Formula; Space group; Case; measured; Method; Remark; Result
rhombohedral BeCd₃Zn₃Se₇; R3m; -; -; PET-OMAD-S (machine-learned potential); without LO-TO splitting; highest-frequency Γ mode without LO–TO splitting 522 cm^-1
monoclinic Ge₂N₂O; C2/m; -; Ge2N2O (Cmc21): volume = 13.68 Å³/atom (diffraction); MACE-MPA-0 (machine-learned potential); -; atomic volume 10.7 Å³/atom
beta-germanium nitride; -; -; -; DFT (PBEsol); -; atomic volume 12.4 Å³/atom
trigonal Sr₃Ti₂SnO₉; P3̄m1; -; -; DFT (PBE); -; conduction-band effective mass 1.24 m_e
monoclinic ordered Sn₀.₅Ge₀.₂₅Si₀.₂₅; P2₁/m; -; -; HSE06 hybrid DFT; -; calculated direct gap Eg,dir 0.520 eV
orthorhombic zirconium silicate; Cmmm; -; ZrSiO4 (I41/amd): formation enthalpy = -2024 kJ/mol (298 K, NIST-JANAF thermochemical tables); MS2; doubtful: it includes the strain energy of another functional's geometry; formation energy -2.86 eV atom⁻¹
monoclinic Co₃RuSiGe; Pm; -; -; revPBE; -; magnetic moment per atom 0.18 μB/atom
hexagonal Ir₁₁Ni; P6̄m2; -1.2% axial strain in the [11̄00] direction; -; GFN1-xTB (tight binding); -; "strain energy 1.968 meV atom⁻¹; uniaxial stress σ (positive in tension) -3.176 GPa"
rutile ZnF2; P42/mnm; at 2.5 GPa; -; DFT (PBEsol); -; min. optical phonon freq. at Γ (imag. as negative) 33.15 cm^-1
trigonal PbSi₇C₈; P3m1; at a pressure of 5 GPa; -; GFN1-xTB (tight binding); -; atomic volume 11.7 Å³/atom
SnPbO2; Cmc21; -; -; GW (G₀W₀@PBE); -; calculated direct gap Eg,dir 1.923 eV
rhombohedral ZrHfCN; R3m; -; -; WC; doubtful: it includes the strain energy of another functional's geometry; formation energy -1.52 eV atom⁻¹
monoclinic bismuth antimonide; P2₁/m; uniaxial [001] strain of -3%, laterally clamped; -; DFT (PBE); -; "average nearest-neighbour interatomic distance 2.977 angstrom; shortest bond length from Bi to its first coordination sphere 3.018 angstrom; maximum distance from Bi to its first-shell neighbors 3.482 angstrom"
RuIr4Co3; P2; +6.75% shear strain between [001] and [010]; -; DFT (PBE); -; magnetic moment per atom 0.60 μB/atom
trigonal Zn₆Te₅O; P31m; -; -; MACE-MPA-0 (machine-learned potential); without LO-TO splitting; highest-frequency Γ mode without LO–TO splitting 405 cm^-1
tetragonal ordered W₀.₇₅Mo₀.₂₅O₃; I4mm; biaxially strained by -3% in the (001) plane; -; DFT (PBEsol); doubtful: the gap is so narrow that the bands may be inverted; conduction-band effective mass 0.23 m_e